r2SCAN+rVV10 predicts that NaTlO (Pnma) has a calculated band gap of 1.31 eV.
HSE06 predicts that BaHgO₂ (R3̄m) has a calculated band gap of 4.03 eV.
r²SCAN gives AgBiCu₂Te₄ (I4̄2m) a calculated band gap of 0.00 eV.
HSE06 predicts that Li₂CaSnS₄ (I4̄2m) has a calculated band gap of 3.51 eV.
PBEsol gives Pt₂CuGa (P4/mmm) a calculated band gap of 0.00 eV.
HSE06 gives RaAgTeF (P4/nmm) a calculated band gap of 2.21 eV.
DD-r2SCANH with spin-orbit coupling predicts that LuCuSnS₃ (Cmcm) has a calculated band gap of 1.84 eV.
HSE06 gives NaZnPS₄ (I4̄) a calculated band gap of 3.47 eV.
HSE06 predicts that ZrGeTe₃Se (P2₁/m) has a calculated band gap of 0.42 eV.
r²SCAN predicts that Li₄Ge₂I₇Br (Pm) has a calculated band gap of 1.50 eV.
HSE06 predicts that Zn₄SbTe₂Br (I4̄) has a calculated band gap of 1.98 eV.
r2SCAN+rVV10 predicts that BrCl₆ (P622) has a calculated band gap of 2.22 eV.
r2SCAN+rVV10 gives Ba₄N₂ClF (R3̄m) a calculated band gap of 1.14 eV.
DD-RSH-CAM with spin-orbit coupling gives CuGaI₄ (I4̄) a calculated band gap of 3.43 eV.
HSE06 gives Cs2NaBiCl6 (Fm-3m) a calculated band gap of 4.68 eV. Experiment gives Cs2NaBiCl6 (Fm-3m) an optical gap of 3.1 eV (powder, diffuse reflectance).
HSE06 gives TlPbTeI (Cmc2₁) a calculated band gap of 1.68 eV.
r2SCAN+rVV10 predicts that NbO2Cl (P21/m) has a calculated band gap of 2.97 eV.
r2SCAN+U gives NaMnF₃ (R3c) a calculated band gap of 3.96 eV.
HSE06 gives Cu₂MgSiSe₄ (I4̄) a calculated band gap of 2.20 eV.
GW (G0W0 from r2SCAN) gives SnClF (P2₁/m) (start: r²SCAN) a calculated band gap of 5.06 eV.
HSE06 predicts that stannite Cu₂ZnSiTe₄ (I4̄2m) has a calculated band gap of 1.11 eV. In the lab, Cu2ZnSiTe4 (I-42m) shows a band gap of 1.47 eV (stannite, 300 K, direct).
GW (G0W0 from r2SCAN) gives Y₃GaS₆ (Cmc2₁) a calculated band gap of 3.59 eV. Experiment gives it a band gap of 2.88 eV (powder, optical absorption edge).
HSE06 gives AgAsOF₄ (I4̄) a calculated band gap of 3.72 eV.
TASK predicts that LiCaGaF₆ (P3̄1c) has a calculated band gap of 9.88 eV.